DFT results

r2SCAN run on SbNbO4 (#14), started as P-1 finished: volumetric mass density = 5.504 g/cm³, mean NN distance = 1.915 Å, lattice constant a = 7.618 Å, lattice parameter b = 5.383 Å, c-axis length = 8.361 Å, lattice angle β of the conventional cell = 101.2 deg [measured: SbNbO4 (stibiocolumbite, Pna21): density = 5.728 g/cm³ (calculated from X-ray cell)]
SevenNet-l3i5 (machine-learned potential) run on SrPtZn (Ima2) finished: minimum optical phonon frequency ω_min at the Γ point (imaginary modes negative) = 59.16 cm^-1
GFN1-xTB (tight binding) run on In3AlGa2P6 (#157), +2% biaxial strain in the (0001) plane finished: volume = 24.6 Å3/atom
r2SCAN run on TiO2(B) (C2/m), at 4 GPa finished: volume = 11.7 Å3/atom [measured: TiO2 (P42/mnm) at ambient pressure: volume = 10.40 Å³/atom (diffraction)]
HSE06 run on AgCrP2Se6, freestanding sheet, +2.4% uniaxial strain in its plane, at right angles to a shortest lattice vector finished: electron affinity χ = 4.30 eV
PBEsol run on AuAgCd2 (#225) finished: density of states within about 0.2 eV of the Fermi energy = 0.246 states/eV per atom, mean Fermi velocity ⟨vF⟩ = 14.60 10⁵ m/s, GH = 18.17 GPa, Hill Young's modulus EH = 51.62 GPa, elastic constant C11 = 109.6 GPa, elastic constant C12 = 108.0 GPa
PBEsol run on Ta2Nb3N5 (#8), +2% biaxial strain in the (001) plane finished: calculated Eg = 0.00 eV
HSE06@PBE run on MgBe2P2 (#164) finished: calculated Eg = 1.32 eV
PBE run on SbNbSe4, freestanding sheet, +1.5% biaxial strain in its plane finished: E_vac − EF = 5.40 eV
PET-OMat-S+D3(BJ) (machine-learned potential) run on Al3NPAs (#156), +1.2% uniaxial strain along [0001] finished: E(ε) − E(0) = 1.397 meV/atom, σ (uniaxial, tension positive) = 2.127 GPa
MACE-MPA-0+D3(BJ) (machine-learned potential) run on MgZnO2 (#156) finished: formation energy from the elements = -2.23 eV per atom
LDA run on Pb2LaNbO6 (#25) finished: formation energy from the elements = -2.45 eV per atom
GW (G₀W₀@PBEsol) run on Zr2N2O (#139), at 3 GPa finished: calculated Eg = 2.73 eV
PBEsol run on Li2MnO2F (#9), -2% biaxial strain in the (001) plane finished: magnetization M = 0.67 μB/atom
WC run on AlIn2Ga3N6 (#8), +1.5% uniaxial strain along [100], other dimensions held finished: calculated minimum direct band gap = 0.882 eV
WC run on In2SeS, freestanding sheet (remark: doubtful) finished: ionization potential (IP) = 6.09 eV
PBEsol run on breithauptite (nickel antimonide) (#194) finished: volume = 16.8 Å3/atom [measured: volume = 17.22 Å³/atom (diffraction)]
PBE+D3(BJ) run on InAlSb2 (#115), -1% uniaxial strain along [100] finished: CBM effective mass = 0.04 m₀
PBEsol run on spinel Lu2MnS4, +1.5% uniaxial strain along [110], other dimensions held (remark: doubtful) finished: calculated Eg = 0.83 eV
AM05 run on ScYAl2O6 (Imm2) finished: hole conductivity effective mass (directional harmonic mean) = 1.157 m₀
GW (G₀W₀@PBE) run on wurtzite gallium nitride (#186) finished: calculated Eg = 2.92 eV [measured: band gap = 3.44 eV (hexagonal, 298 K)]
r2SCAN run on Al4Ta3C6 (R-3m), on the lattice of Al4Hf3C6 finished: density of states within about 0.4 eV of the Fermi energy = 0.202 states/eV per atom
PBEsol run on TaNbAsP (Pmm2), +1.6% uniaxial strain along [010] finished: density of states within about 0.2 eV of the Fermi energy = 0.151 states/eV per atom, E(ε) − E(0) = 2.679 meV/atom, σ (uniaxial, tension positive) = 3.394 GPa
PET-OMat-S (machine-learned potential) run on WMoO6 (#103) finished: volume = 14.1 Å3/atom